{"compound": "tetragonal CaPdNiP2", "space_group": "I-4m2", "system": "+3.6% uniaxial strain along [001]", "method": "DFT (r2SCAN)", "cell volume per atom [Å³ per atom]": 15.6}
{"compound": "tetragonal Ti4RuPd", "space_group": "P4/mmm", "method": "DFT (LDA)", "cell volume per atom [Å³ per atom]": 14.7}
{"compound": "cubic HfPtSi", "space_group": "F-43m", "system": "-2% uniaxial strain along [001]", "method": "DFT (r2SCAN)", "cell volume per atom [Å³ per atom]": 18.5, "measured": "unstrained HfPtSi (Pnma): volume 15.91 Å³/atom (diffraction)"}
{"compound": "CaO", "space_group": "F-43m", "method": "mBEEF", "cell volume per atom [Å³ per atom]": 18.4, "measured": "CaO (Fm-3m): volume 13.95 Å³/atom (298 K, diffraction)"}